{"compound": "monoclinic CGe7", "space_group": "Cm, no. 8", "method": "DFT-PBEsol", "lattice parameter a [angstrom]": 12.64, "cell length b [angstrom]": 3.815, "c-axis lattice parameter [angstrom]": 6.645, "crystal density [g/cm3]": 5.474, "average nearest-neighbor distance [angstrom]": 2.226, "angle β between the conventional lattice vectors a and c [°]": 99.96}
{"compound": "trigonal sulphur", "space_group": "P3_121, no. 152", "method": "DFT-PBEsol", "lattice parameter a [angstrom]": 4.394, "c-axis lattice parameter [angstrom]": 4.405}
{"compound": "orthorhombic Ge2Si4W3", "space_group": "Fmm2, no. 42", "method": "DFT-PBE", "lattice parameter a [angstrom]": 4.625, "cell length b [angstrom]": 13.88, "c-axis lattice parameter [angstrom]": 8.009}
{"compound": "monoclinic Mo2S3Se3W", "space_group": "Cm, no. 8", "method": "PBE+D3(BJ)", "lattice parameter a [angstrom]": 12.57, "cell length b [angstrom]": 3.218, "c-axis lattice parameter [angstrom]": 9.713, "angle β between the conventional lattice vectors a and c [°]": 121.6}
{"compound": "orthorhombic Si2TaTi", "space_group": "Immm, no. 71", "system": "antimony incorporated on the silicon sublattice, sublattice concentration 1/16", "method": "DFT-PBE", "lattice parameter a [angstrom]": 3.585, "cell length b [angstrom]": 4.609, "c-axis lattice parameter [angstrom]": 7.570, "average distance from the impurity site to the 12 nearest atoms [angstrom]": 2.962, "relative change in volume per atom [%]": 2.398}
{"compound": "rhombohedral Ge5N8Si", "space_group": "R-3m, no. 166", "system": "sulfur incorporated on the nitrogen sublattice (next to 4 Ge), sublattice concentration 1/16", "method": "DFT-PBE", "lattice parameter a [angstrom]": 5.931, "c-axis lattice parameter [angstrom]": 14.41, "average distance from the impurity site to the 4 nearest atoms [angstrom]": 2.269, "relative change in volume per atom [%]": 5.281}
{"compound": "trigonal C2Na2Pd", "space_group": "P-3m1, no. 164", "system": "biaxially strained by -1.2% in the ordered crystal's own (0001) plane", "lab value": "unstrained C2Na2Pd (P-3m1): a = 4.464 Å (powder diffraction)", "method": "DFT-PBEsol", "lattice parameter a [angstrom]": 4.405, "c-axis lattice parameter [angstrom]": 5.226}
{"compound": "Ge3C", "space_group": "P3m1", "method": "DFT-PBEsol", "lattice parameter a [angstrom]": 3.610, "c-axis lattice parameter [angstrom]": 12.11}
{"compound": "CuPt-ordered AsIn2Sb", "system": "gallium incorporated on the indium sublattice (next to 3 As and 1 Sb), sublattice concentration 1/14", "method": "DFT-PBEsol", "lattice parameter a [angstrom]": 4.441, "c-axis lattice parameter [angstrom]": 21.81, "average distance from the impurity site to the 4 nearest atoms [angstrom]": 2.579, "relative change in volume per atom [%]": -1.195}
{"compound": "monoclinic zinc tungstate", "space_group": "C2/c, no. 15", "lab value": "ZnWO4 (P2/c): density 7.87 g/cm³", "method": "rVV10", "lattice parameter a [angstrom]": 6.541, "cell length b [angstrom]": 12.69, "c-axis lattice parameter [angstrom]": 4.827, "crystal density [g/cm3]": 6.994, "average nearest-neighbor distance [angstrom]": 1.867, "angle β between the conventional lattice vectors a and c [°]": 132.1}
{"compound": "rhombohedral Al3GaS6", "space_group": "R3, no. 146", "system": "phosphorus incorporated on the sulfur sublattice (site 2 of 2), with 16.7% phosphorus", "method": "DFT-PBE", "lattice parameter a [angstrom]": 6.236, "c-axis lattice parameter [angstrom]": 16.51, "average distance from the impurity site to the 4 nearest atoms [angstrom]": 2.539, "relative change in volume per atom [%]": 2.496}
{"compound": "tetragonal Ge2SiSn", "space_group": "P-4m2, no. 115", "system": "indium incorporated on the tin sublattice, sublattice concentration 1/8", "method": "DFT-PBEsol", "lattice parameter a [angstrom]": 4.097, "c-axis lattice parameter [angstrom]": 5.876, "average distance from the impurity site to the 4 nearest atoms [angstrom]": 2.580, "relative change in volume per atom [%]": -0.177}